Computed values

When ZnNiPdCa2 in Imm2, No. 44 (at 5 GPa) is calculated with r²SCAN-L, the average volume per atom is 18.9 Å^3/atom.
We ran r²SCAN+SOC on Mo5W in Cmmm, No. 65 and found that its average volume per atom is 15.7 Å^3/atom.
When SnTiTe in P4/nmm, No. 129 is calculated with DFT (PBEsol), the average volume per atom is 21.7 Å^3/atom.
We ran r2SCAN meta-GGA on ordered In0.8Al0.2N in R3m, No. 160 and found that its average volume per atom is 14.5 Å^3/atom.
In the lab, CdS (F-43m) shows a volume of 24.81 Å³/atom (diffraction). When CdS in R3m, No. 160 is calculated with PET-OMAD-S (machine-learned potential), the average volume per atom is 24.7 Å^3/atom.
When VCdAg2Te4 in I-42m, No. 121 is calculated with HISS (remark: doubtful: it relaxed to a cell whose proportions differ from the given one's by over 8%), the average volume per atom is 32.2 Å^3/atom.
We ran r2SCAN meta-GGA on Al5Ir4Ti in P4/mmm, No. 123 and found that its average volume per atom is 14.0 Å^3/atom.
We ran HISS on PdNiCo2Zr2 in C2/m, No. 12 and found that its average volume per atom is 14.4 Å^3/atom.
We ran PBEsol+D3(BJ) on Rb2SeCl4IBr in I4mm, No. 107 (ε_biax = -1.2% in the (110) plane) and found that its average volume per atom is 27.9 Å^3/atom.
We ran r²SCAN+rVV10 on SnWSe3Te in P3m1, No. 156 and found that its average volume per atom is 24.2 Å^3/atom.
We ran HSEsol on Ni4Co4RuCu in P2/m, No. 10 and found that its average volume per atom is 11.3 Å^3/atom.
When B3N2P in I-4m2, No. 119 (-1.6% axial strain in the [110] direction) is calculated with PET-MAD-S 1.6 (machine-learned potential), the average volume per atom is 7.5 Å^3/atom.
When ordered CdS0.2Te0.8 in I-4, No. 82 is calculated with r2SCAN meta-GGA, the average volume per atom is 33.0 Å^3/atom.
When OsYNaH6 in F-43m, No. 216 (at 8 GPa) is calculated with r2SCAN meta-GGA, the average volume per atom is 8.8 Å^3/atom.
We ran MACE-MPA-0 (machine-learned potential) on AlPOSe3 in P1, No. 1 and found that its average volume per atom is 25.1 Å^3/atom.
We ran DFT (PBEsol) on CuIrRuTa in Pmmm, No. 47 and found that its average volume per atom is 14.0 Å^3/atom.
When Ta2NiSi2 in Immm is calculated with HSE06 hybrid DFT, the average volume per atom is 13.9 Å^3/atom.
When Rh2Cr in C2/m, No. 12 is calculated with HISS (remark: doubtful), the average volume per atom is 14.3 Å^3/atom.
We ran DFT (PBEsol) on Ag2SnGeBr6 in R3 (-4.5% uniaxial strain along [0001]) and found that its average volume per atom is 28.7 Å^3/atom.
Experiment gives Cu3As (P-3c1) a volume of 13.48 Å³/atom (diffraction). We ran AM05 on Cu3As in Pm-3m, No. 221 and found that its average volume per atom is 23.1 Å^3/atom.
We ran GFN1-xTB (tight binding) on ordered Si0.875Sn0.125 in I-42m, No. 121 and found that its average volume per atom is 22.9 Å^3/atom.
We ran DFT (PBEsol) on SnTi4AgC2 in P-6m2, No. 187 and found that its average volume per atom is 14.1 Å^3/atom.
We ran r2SCAN meta-GGA on Cu4Si in I4/m, No. 87 (+1.5% axial strain in the [001] direction) and found that its average volume per atom is 11.6 Å^3/atom.
When InAlCu2Se4 in I-4, No. 82 is calculated with DFT (PBEsol), the average volume per atom is 22.6 Å^3/atom.
When Na2CsNbO4 in I-42m (-1% biaxial strain in the (001) plane) is calculated with PET-OMAD-S (machine-learned potential), the average volume per atom is 17.5 Å^3/atom.
We ran rigid-ion Morse (force field) on SnAl2MgO6 in R3, No. 146 and found that its average volume per atom is 9.8 Å^3/atom.
When Ru2Co in P-62m is calculated with r2SCAN meta-GGA, the average volume per atom is 12.4 Å^3/atom.
We ran r2SCAN meta-GGA on GaGe2Sb in I-42d, No. 122 (at 6 GPa) and found that its average volume per atom is 23.9 Å^3/atom.
When AuAsS2 in Pm, No. 6 is calculated with BEEF-vdW, the average volume per atom is 27.4 Å^3/atom.
When IrSr2 in Fm-3m, No. 225 is calculated with DFT (PBEsol), the average volume per atom is 30.2 Å^3/atom.
When Al4AgMg in C2/m, No. 12 (ε_biax = +0.8% in the (001) plane) is calculated with PET-OMat-S (machine-learned potential), the average volume per atom is 17.7 Å^3/atom.
We ran HISS on V2Cs2Br5Cl in Amm2, No. 38 (remark: not the ground state) and found that its average volume per atom is 32.6 Å^3/atom.